Calculated properties

According to r2SCAN, rhombohedral Ga$_3$In$_2$As$_3$Sb$_2$ (R3m) (uniaxially strained by +0.75% along [0001]) has a volume of 27.7 Å^3/atom.

At the PBEsol level, orthorhombic LaTeO (Cmce) shows a volume of 22.9 Å^3/atom.

At the SOGGA level, rhombohedral Mg$_4$HgSe$_2$Te$_3$ (R3m) shows a computed E$_g$ (direct) of 0.717 eV.

According to SCC-DFTB+LJ (tight binding), monoclinic C$_{18}$H$_{12}$ (C2/c) (at a pressure of 2 GPa) has a computed E$_g$ (direct) of 2.821 eV. Experimentally, C18H12 (C2/c) at ambient pressure has an optical gap of 3.3 eV (20 K, transmission EELS).

At the MVS level, hexagonal sodium beryllium arsenide NaBeAs (P6$_3$/mmc) (+1% isotropic strain within the (10$\bar{1}$0) plane) shows a computed band gap of 1.94 eV.

At the GLLB-SC level, α-quartz SiO$_2$ (P3$_2$21) (remark: doubtful) shows a hole effective mass (harmonic mean over directions) of 3.486 m_e.

According to rVV10, C4H10F4SiS2 (P21/c) has a m$_e$* of 1.38 m_e.

At the r2SCAN level, monoclinic gallium aluminum nitride GaAlN$_2$ (Cm) (-0.75% isotropic strain within the (100) plane) shows a m$_e$* of 0.26 m_e.

According to PBEsol, tetragonal NiAg$_2$Sr$_2$O$_2$Se$_2$ (I4/mmm) has a N(E) within ~0.2 eV of E$_F$ of 0.497 states/eV per atom, a DOS spin polarization near E$_F$ of -55.44 % and a max. atomic spin moment m$_s$ of 0.592 μB.

At the MACE-MPA-0 (machine-learned potential) level, tetragonal Sc-Hf-Cd compound Sc$_3$HfCd$_4$ (P4/mmm) shows a heat of formation of -0.20 eV/atom.

According to r2SCAN, FeNi2Ga (P4/mmm) has a N(E) within ~0.2 eV of E$_F$ of 0.494 states/eV per atom, a Fermi velocity averaged over the Fermi surface of 4.010 10⁵ m/s, a DOS spin polarization near E$_F$ of -27.99 % and a max. atomic spin moment m$_s$ of 2.983 μB.

According to SevenNet-0+D3(BJ) (machine-learned potential), tetragonal Cd$_2$Zn$_2$SSe$_3$ (P$\bar{4}$2$_1$m) has a bulk modulus of 59 GPa.

At the r2SCAN level, hexagonal Sr-Ga compound SrGa$_2$ (P6/mmm) (uniaxially strained by +1.5% along [1$\bar{1}$00]) (remark: doubtful) shows a min. optical phonon freq. at Γ (imag. as negative) of 68.56 cm^-1.

At the r2SCANh level, trigonal cadmium mercury zinc sulfide CdHg$_3$Zn$_4$S$_8$ (P3m1) shows a volume of 22.5 Å^3/atom.

According to PBEsol, MnCo3 (P63/mmc) (on the lattice of WCo3) (remark: doubtful) has a net magnetic moment μ of 0.02 μB per atom. Experimentally, unstrained Co0.75Mn0.25 (alloy, Fm-3m) has a saturation moment per atom of 0.5 μB (magnetisation).

According to PBEsol, monoclinic Ca-Zn-Sn compound Ca$_2$ZnSn$_2$ (C2/m) has a computed band gap of 0.00 eV.